When Ga5AlP3As3 (Pm, monoclinic) (ε_biax = +1.2% in the (010) plane) is calculated with PET-OMAD-S+D3(BJ) (machine-learned potential), the volume is 21.1 Å³ per atom.
In experiments on unstrained LiOH (P4/nmm), the volume is 9.08 Å³/atom (diffraction). When LiOH (P4/nmm, tetragonal) (ε_biax = -1% in the (001) plane) is calculated with rev-vdW-DF2, the volume is 8.8 Å³ per atom.
We ran DFT-r2SCAN on TaWO4 (P-421m) (-1.5% uniaxial strain along [100]) and found that its volume is 11.5 Å³ per atom.
When TaVWN3 (Amm2, orthorhombic) (P = 3 GPa) is calculated with PET-OMAD-S (machine-learned potential), the volume is 9.7 Å³ per atom.
When TaMoS4 (C2/m, monoclinic) (uniaxial [010] strain of -1.5%) is calculated with PBE+D3(BJ), the volume is 17.8 Å³ per atom.
Experimentally, LiCl (Fm-3m) has a volume of 17.00 Å³/atom (diffraction). When rock-salt LiCl (Fm-3m) is calculated with DFT-PBE, the volume is 17.1 Å³ per atom.
When TaSb2 (C2/m) is calculated with SevenNet-l3i5 (machine-learned potential), the volume is 23.1 Å³ per atom.
As measured, PbS (Fm-3m) has a volume of 25.98 Å³/atom (200 K, diffraction). We ran DFT-PBE on rock salt PbS and found that its volume is 27.0 Å³ per atom.